r²SCAN+U predicts that cubic CoF₂ (space group Fm3̄m) has a calculated Eg^dir of 4.82 eV.

r²SCAN+rVV10 gives rhombohedral AgCrSe₂ (space group R3̄m) a max. atomic moment of 2.99 μB, a μ0M of 0.00 T and a ferromagnetic stabilization energy relative to the lowest competing magnetic order of -5 meV per magnetic atom. Measurements on AgCrSe2 (hexagonal delafossite-type, polar R3m) find a saturation moment per atom of 0.7 μB (single crystal, in a saturating field, pulsed-field magnetization). Measurements on AgCrSe2 (layered R3m, ordered Ag) find an ordered moment of 2.58 μB (for Cr, 1.5 K, neutron powder diffraction).